Computed values

When CsCuBr4 [I4/mcm] is calculated with r2SCAN+rVV10, the principal EFG component Vzz at Br is 57.09 10²¹ V/m², the ηQ(Br) is 0.22, the ⁷⁹Br NQR frequency is 214.7 MHz and the ⁷⁹Br NQCC is 426.2 MHz.
We ran HSE06 on CdSb2O6 [P-31m] and found that its calculated energy band gap is 3.6 eV. As measured, it has a band gap of 3.48 eV (powder, diffuse reflectance).
We ran the learned potential PET-MAD, at its own relaxed structure and not DFT's on Lu2IrAs2 [P63/mmc] and found that its MLIP-relaxed volume is 19.93 A^3/atom, its formation energy from a machine learning potential at its own optimized geometries is -1.223 eV/atom and its ML-potential decomposition energy (negative if stable, all structures relaxed with the same potential) is 152 meV atom⁻¹.
When CsLiCl2 [P4/nmm] is calculated with r2SCAN+rVV10, the static εr is 7.
We ran HSE06 on SnWO4 [I4_1/a] and found that its calculated minimum direct band gap is 3.63 eV, its mass per unit volume is 6.93 g/cm³ and its energy above the convex hull of competing phases is 71 meV atom⁻¹. Measurements on SnWO4 (β, P213) find an optical gap of 2.91 eV (powder, microcubes).
When LuBO3 [Cmcm] is calculated with r²SCAN, the static εr is 10.
When PbSnI4 [Pmm2] is calculated with HSE06+D3, the calculated minimum direct band gap is 1.96 eV, the calculated Eg^SOC is 1.51 eV, the mass per unit volume is 5.73 g/cm³ and the energy above the convex hull of competing phases is 43 meV atom⁻¹.
We ran HSE06 on AgNO3·H2O [C2] and found that its calculated minimum direct band gap is 4.02 eV.
When Hg2HPO4 [C2] is calculated with vdW-DF3-opt2, the net magnetic moment μ is 0.0 μ_B/atom.
When LaB5C [P4mm] is calculated with r²SCAN, the V/N is 10 A^3/atom.
When Tm4Pt17Al3 [Cm] is calculated with r²SCAN, the heat of formation is -1.1 eV/atom.
We ran HSE06+D3 on GaSiSe3 [R-3] and found that its calculated energy band gap is 1.7 eV.
We ran r²SCAN on perovskite-type LaRh3B and found that its r2SCAN electron-phonon resistivity at 300 K in the lowest-resistivity direction is 23.00 μΩ cm, its resistivity anisotropy ρ_max/ρ_min (r2SCAN) is 1, its ρph(77 K) from Ziman's formula with r2SCAN is 4.08 μΩ cm, its temperature coefficient of the phonon-limited resistivity at 300 K in r2SCAN is 0.361 % per K, its Drude relaxation time at 300 K (r2SCAN) is 12.7 fs and its r2SCAN plasma frequency is 4.09 eV.
We ran r2SCAN+rVV10, averaged at 300 K on KZnSb [P6_3/mmc] and found that its ⟨mh*⟩ is 0.34 m_0.
When LuScNi2B8 [Amm2] is calculated with r²SCAN, the net magnetic moment μ is 0.0 μ_B/atom.
We ran HSE06 on Ca3Mg3Ge2S8 [R3m] and found that its net magnetic moment μ is 0.0 μ_B/atom.